Simulation summary

* V2MnFe (P4/mmm): r²SCAN (remark: doubtful) electronic DOS in a window of about ±0.2 eV centered on the Fermi energy 0.729 states/eV per atom, avg. Fermi velocity vF 3.056 10⁵ m/s, spin polarization near the Fermi level 42.09 %, largest local magnetic moment (spin contribution) 1.728 μB
* SrPd5 (P6/mmm, hexagonal): MACE-MPA-0 (machine-learned potential) stiffness matrix element C44 45.35 GPa, VRH Poisson's ratio 0.302, aggregate compressional wave velocity VP 4.150 km s⁻¹, speed of sound (shear waves, polycrystal) 2.211 km s⁻¹, Debye temperature from elastic wave velocities 274.3 K
* Ga3AlO6 (Cm, monoclinic), shear strain of +4.5% between the [100] and [010] directions: GFN1-xTB (tight binding) E_strain 5.412 meV per atom, shear stress 3.482 GPa
* ZrSi2O6 (C2): HSE06@PBE calculated E_gap 6.98 eV
* PdTaNbS6, freestanding sheet, in-plane strain: +1%, biaxial: PBEsol electronic DOS in a window of about ±0.2 eV centered on the Fermi energy 0.167 states/eV per atom, E_strain 1.976 meV per atom, average in-plane stress (tensile positive) 1.086 N/m
* AgNiVO4 (Pnma, orthorhombic): PBE+U largest local magnetic moment (spin contribution) 1.800 μB
* Ta3NbTi2C6 (Pm), +2.25% biaxial strain in the (001) plane: PBE V/N 11.3 Å3/atom
* wurtzite SiGe (P63mc), +3% biaxial strain in the (0001) plane: GFN1-xTB (tight binding) (remark: doubtful) electron effective mass m* 0.28 m₀
* K2PbClF6 (Fm-3m): TPSS electronic DOS in a window of about ±0.2 eV centered on the Fermi energy 0.847 states/eV per atom
* Ni2Cu5 (C2/m, monoclinic), -2% isotropic strain within the (001) plane: PW91 electronic DOS in a window of about ±0.2 eV centered on the Fermi energy 0.586 states/eV per atom, E_strain 6.126 meV per atom, average in-plane normal stress (+ tensile, − compressive) -4.619 GPa
* BiSbTe3, freestanding sheet: LDA (remark: doubtful) valence band maximum below the vacuum level 4.38 eV
* LuGaO3 (P63/mmc, hexagonal), +1% (0001) biaxial strain, out-of-plane dimension fixed: PBEsol mean nearest-neighbour distance 1.990 Å, shortest center-to-vertex distance in the O coordination polyhedron 1.912 Å, first-shell O bond distance (max.) 1.993 Å
* GeSb2Se4 (I-4m2, tetragonal): r²SCAN (remark: without LO-TO splitting) highest Γ-point phonon frequency 137 cm⁻¹
* rock-salt ScN (Fm-3m): PBEsol E_f -2.38 eV/atom; vs experiment: formation enthalpy -313.8 kJ/mol, or -1.626 eV/atom (cubic, 298 K)
* CdZn2In2O6 (R3m, rhombohedral): SevenNet-l3i5 (machine-learned potential) (remark: without LO-TO splitting) highest Γ-point phonon frequency 615 cm⁻¹
* SbGaSe2Te (Cm), +3.6% uniaxial strain along [001]: PBE+D3(BJ) electronic DOS in a window of about ±0.2 eV centered on the Fermi energy 0.174 states/eV per atom, E_strain 5.271 meV per atom, σ (uniaxial, tension positive) 1.796 GPa
* As2Te3, freestanding sheet: r²SCAN E_vac − E_CBM 4.21 eV
* GeSi5 (P3m1), -1% uniaxial strain along [0001]: PBE V/N 20.8 Å3/atom
* Zn6Te5O (P31m, trigonal): MACE-MPA-0 (machine-learned potential) stiffness matrix element C44 17.35 GPa, VRH Poisson's ratio 0.316, aggregate compressional wave velocity VP 3.728 km s⁻¹, speed of sound (shear waves, polycrystal) 1.933 km s⁻¹, Debye temperature from elastic wave velocities 218.4 K
* InCr2VO8 (C2/m, monoclinic): PBE+U unit-cell parameter a 9.003 Å, b 5.567 Å, unit-cell parameter c 7.696 Å, angle between the a and c axes of the conventional cell 92.50 deg
* RuFe3C4 (R3, rhombohedral): LDA (remark: doubtful: the gap is so narrow that the bands may be inverted) electron effective mass m* 1.26 m₀
* TiCoGa5 (P4/mmm, tetragonal), +1% uniaxial strain parallel to [001]: PBEsol electronic DOS in a window of about ±0.2 eV centered on the Fermi energy 0.413 states/eV per atom
* cubic BaF2 (Fm-3m): HSE06@PBE calculated minimum vertical band gap 8.822 eV; vs experiment: smallest direct gap 11.0 eV (far-UV reflectance)
* CoPt4Ni3Si8 (Pm, monoclinic): PBE shortest center-to-vertex distance in the Ni coordination polyhedron 2.251 Å
* Al2PAs (R3m, rhombohedral): MACE-MPA-0+D3(BJ) (machine-learned potential) (remark: without LO-TO splitting) highest Γ-point phonon frequency 412 cm⁻¹
* Ta3VO10 (Pm): PBEsol directionally averaged hole effective mass (harmonic mean) 3.093 m₀
* Mo4SSe7 (P3m1, trigonal), +2% (0001) biaxial strain, out-of-plane dimension fixed: PET-MAD-S 1.6+D3(BJ) (machine-learned potential) E_strain 9.460 meV per atom, average in-plane normal stress (+ tensile, − compressive) 3.578 GPa
* VN (P63/mmc, hexagonal), +1% isotropic strain within the (0001) plane: PET-OMat-S (machine-learned potential) lowest zone-centre optic mode frequency (negative when imaginary) 240.7 cm⁻¹
* AuFeOSe (Cmme, orthorhombic): HSE06 total magnetic moment per atom 0.07 Bohr magnetons per atom
* Fe5Co2Ni3 (P2/m), +2% uniaxial strain along [010], other dimensions held: PBEsol (remark: doubtful) E_strain 3.815 meV per atom
* Ni3Fe (Pmmn): PBEsol electronic DOS in a window of about ±0.2 eV centered on the Fermi energy 0.862 states/eV per atom, spin polarization near the Fermi level -63.03 %, largest local magnetic moment (spin contribution) 2.712 μB; vs experiment: Ni3Fe (Pm-3m): ordered moment 3 μB (for Fe, ordered alloy, approximate value, neutron scattering)
* AgGaSeTe (P3m1, trigonal): PBEsol+D3 calculated E_gap 0.00 eV